trippkeite (CuAs$_{2}$O$_{4}$) / DFT (PBEsol) (remark: from a calculation that gave no moduli) / elastic constant C$_{11}$ 23.9 GPa / elastic constant C$_{12}$ 22.2 GPa / elastic constant C$_{13}$ 13.4 GPa / elastic constant C$_{33}$ 137 GPa / elastic constant C$_{44}$ 2.9 GPa / elastic constant C$_{66}$ 18.7 GPa
MgFe$_{2}$O$_{4}$ (space group Imma) / AM05 (remark: in the model cell's axes, which needn't be the real crystal's) / elastic constant C$_{11}$ 239 GPa / elastic constant C$_{12}$ 104 GPa / elastic constant C$_{13}$ 100 GPa / elastic constant C$_{33}$ 226 GPa / elastic constant C$_{44}$ 88.6 GPa / elastic constant C$_{66}$ 53.8 GPa
B$_{4}$C (space group Cm) / r2SCAN+D4 (remark: in the model cell's axes, which needn't be the real crystal's) / elastic constant C$_{11}$ 527 GPa / elastic constant C$_{12}$ 95.2 GPa / elastic constant C$_{13}$ 91.2 GPa / elastic constant C$_{33}$ 579 GPa / elastic constant C$_{44}$ 221 GPa / elastic constant C$_{66}$ 202 GPa
KCN (space group Pmmn) / B3LYP (remark: in the model cell's axes, which needn't be the real crystal's) / elastic constant C$_{11}$ 25.8 GPa / elastic constant C$_{12}$ 4.5 GPa / elastic constant C$_{13}$ 15.8 GPa / elastic constant C$_{33}$ 36.7 GPa / elastic constant C$_{44}$ 1.3 GPa / elastic constant C$_{66}$ 5.2 GPa
Mg7Si4O14(OH)2 (space group C2) / DFT (PBEsol) (remark: in the model cell's axes, which needn't be the real crystal's) / elastic constant C$_{11}$ 250 GPa / elastic constant C$_{12}$ 66.0 GPa / elastic constant C$_{13}$ 87.3 GPa / elastic constant C$_{33}$ 271 GPa / elastic constant C$_{44}$ 85.5 GPa / elastic constant C$_{66}$ 80.1 GPa
W$_{5}$B$_{21}$ (space group P6$_{3}$/m) / LAK (remark: in the model cell's axes, which needn't be the real crystal's) / elastic constant C$_{11}$ 644 GPa / elastic constant C$_{12}$ 103 GPa / elastic constant C$_{13}$ 140 GPa / elastic constant C$_{33}$ 548 GPa / elastic constant C$_{44}$ 269 GPa / elastic constant C$_{66}$ 271 GPa
tetragonal NaBH$_{4}$ (space group P4$_{2}$/nmc) / r2SCAN+D3 (remark: in the model cell's axes, which needn't be the real crystal's) / elastic constant C$_{11}$ 49.5 GPa / elastic constant C$_{12}$ 9.2 GPa / elastic constant C$_{13}$ 11.8 GPa / elastic constant C$_{33}$ 55.2 GPa / elastic constant C$_{44}$ 10.3 GPa / elastic constant C$_{66}$ 11.5 GPa
δ-MoN (space group P6$_{3}$mc) / PBE+U (remark: in the listed cell's axes, as a mean over any domains of the calculated Pbcm structure) / elastic constant C$_{11}$ 314 GPa / elastic constant C$_{12}$ 119 GPa / elastic constant C$_{13}$ 136 GPa / elastic constant C$_{33}$ 554 GPa / elastic constant C$_{44}$ 188 GPa / elastic constant C$_{66}$ 97.9 GPa
TiOCl (space group Pmmn) / DFT (PBE) (remark: from a calculation that gave no moduli) / elastic constant C$_{11}$ 121 GPa / elastic constant C$_{12}$ -1.7 GPa / elastic constant C$_{13}$ 1.3 GPa / elastic constant C$_{33}$ 2.7 GPa / elastic constant C$_{44}$ 0.7 GPa / elastic constant C$_{66}$ 36.9 GPa
cubic SiB$_{6}$ / DFT-LDA (remark: from a calculation that gave no moduli) / elastic constant C$_{11}$ 434 GPa / elastic constant C$_{12}$ 25.4 GPa / elastic constant C$_{13}$ 25.4 GPa / elastic constant C$_{33}$ 434 GPa / elastic constant C$_{44}$ -11.6 GPa / elastic constant C$_{66}$ -11.6 GPa
BaCrO4 (space group Pnma) / DFT-LDA (remark: from a calculation that gave no moduli) / elastic constant C$_{11}$ 111 GPa / elastic constant C$_{12}$ 58.5 GPa / elastic constant C$_{13}$ 48.8 GPa / elastic constant C$_{33}$ 128 GPa / elastic constant C$_{44}$ 0.2 GPa / elastic constant C$_{66}$ 20.4 GPa
rhombohedral Bi$_{2}$Te$_{3}$ / BLYP (remark: it relaxed far from the starting structure; from a calculation that gave no moduli) / elastic constant C$_{11}$ 30.9 GPa / elastic constant C$_{12}$ 6.6 GPa / elastic constant C$_{13}$ 0.0 GPa / elastic constant C$_{33}$ 0.3 GPa / elastic constant C$_{44}$ 0.3 GPa / elastic constant C$_{66}$ 12.1 GPa [lab value: C11 68.47 GPa (single crystal, 300 K), C12 21.77 GPa (single crystal, 300 K), C13 27.04 GPa (single crystal, 300 K, sound velocity), C33 47.68 GPa (single crystal, 300 K), C44 27.38 GPa (single crystal, 300 K), C66 23.35 GPa (single crystal, 300 K, sound velocity)]